| crystal | symmetry | case | measured | functional | result |
|---|---|---|---|---|---|
| Ni$_2$AuSn | Ama2, no. 40 | at a pressure of 4 GPa | - | DFT-r2SCAN | electronic density of states near the Fermi level (within about 0.2 eV) 0.612 states/eV per atom |
| CdTe (cadmium telluride) | P4$_2$/mnm, no. 136 | shear strain of +2.25% between the [001] and [110] directions | - | PET-OMat-S (machine-learned potential) | elastic strain energy 0.540 meV atom⁻¹; shear stress τ 0.205 GPa |
| ScNbO$_4$ (scandium niobate) | I4$_1$/a, no. 88 | - | - | SevenNet-0 (machine-learned potential) | average volume per atom 11.4 Å³ per atom |
| CsNaOsO$_4$ | I$\bar{4}$, no. 82 | uniaxial strain ∥ [001]: +2%, transverse dimensions constant | - | DFT-HSE06 | conduction-band effective mass 4.95 m_e |
| Pd$_3$Mg | I4/mmm, no. 139 | - | - | DFT-r2SCAN | cell length a 3.965 angstrom; cell parameter along the c axis 7.766 angstrom; ρ 9.344 g cm⁻³; average distance from each atom to its closest neighbor 2.775 angstrom |
| TiGa$_7$ | Fm$\bar{3}$m, no. 225 | under biaxial strain of +0.5% in the (001) plane | - | PBEsol+SOC | electronic density of states near the Fermi level (within about 0.2 eV) 0.531 states/eV per atom; elastic strain energy 0.305 meV atom⁻¹; average in-plane stress (σ$_{xx}$ + σ$_{yy}$)/2 (tensile > 0) 0.559 GPa |
| FeCo$_2$Ga | Fm$\bar{3}$m, no. 225 | at a pressure of 4.5 GPa | FeCo2Ga (Fm-3m) at ambient pressure: volume 11.80 Å³/atom (diffraction) | DFT (LDA) | average volume per atom 10.6 Å³ per atom |
| CSe2 | P-3m1 | - | - | vdW-DF2 | electronic density of states near the Fermi level (within about 0.2 eV) 0.818 states/eV per atom; average electron speed at the Fermi level 4.533 10⁵ m/s; ΔE (vs. R$\bar{3}$c phase) 946.7 meV atom⁻¹ |
| RbCuGaF$_6$ | P312, no. 149 | - | - | DFT-PBEsol | enthalpy of formation -2.31 eV/atom |
| LaZr$_2$Al | Cmcm, no. 63 | - | - | DFT-HSE06 | average volume per atom 26.6 Å³ per atom |
| Rb$_2$GeBr$_2$I$_2$ | I4/mmm, no. 139 | under biaxial strain of +1% in the (001) plane | - | PET-OMat-S (machine-learned potential) | average volume per atom 42.1 Å³ per atom |
| AgBiOSe | P4/nmm, no. 129 | - | - | SevenNet-l3i5 (machine-learned potential) | arithmetic mean of the Voigt and Reuss shear moduli 20.57 GPa; modulus of elasticity (Hill average) 56.25 GPa; elastic stiffness constant C$_{11}$ 116.7 GPa; elastic stiffness constant C$_{12}$ 61.37 GPa; elastic stiffness constant C$_{13}$ 49.03 GPa; elastic stiffness constant C$_{33}$ 91.06 GPa |
| Ni$_5$AlSe$_2$ | I4/mmm, no. 139 | under biaxial strain of +0.75% in the (001) plane | - | r2SCAN+D3(BJ) | cell length a 3.564 angstrom; cell parameter along the c axis 17.98 angstrom; ρ 6.954 g cm⁻³; average distance from each atom to its closest neighbor 2.349 angstrom; d$_{min}$(Al–first shell) 2.488 angstrom; longest Al bond length in the first coordination shell 2.520 angstrom |
| Ac2SeTeH2 | P-3m1 | on the lattice of Ac2SeTeF2 | - | M06-SX | calculated bandgap energy 3.02 eV |
| Li$_8$Ag | I4/mmm, no. 139 | - | - | DFT-HSE06 | calculated bandgap energy 0.00 eV |
| Hf$_4$Pd$_3$Au | Pm, no. 6 | - | - | DFT-PBEsol | enthalpy of formation -0.62 eV/atom |